Computed values

V8BaO16 (space group P-1, No. 2)
functional: hybrid DFT (HSE06)
cell volume per atom: 12 Å^3/atom

SnTl2As2O6 (space group R-3m, No. 166)
functional: r2SCAN+rVV10
cell volume per atom: 16 Å^3/atom

Nb4CaO8 (space group Cm, No. 8)
functional: DFT (r2SCAN)
cell volume per atom: 12 Å^3/atom

ZrSc7B24O48 (space group P1, No. 1)
functional: DFT (r2SCAN)
cell volume per atom: 11 Å^3/atom

GaIrNb6 (space group Pm-3, No. 200)
functional: DFT (r2SCAN)
cell volume per atom: 17 Å^3/atom

NaTl-type GaLi
functional: r2SCAN+rVV10
cell volume per atom: 15 Å^3/atom
observed: volume 14.67 Å³/atom (diffraction)

CdAg2SiTe3S (space group Cm, No. 8)
functional: DFT (r2SCAN)
cell volume per atom: 29 Å^3/atom

AlAg8As7Se16 (space group P-1, No. 2), NSP calculation
functional: r2SCANh
cell volume per atom: 23 Å^3/atom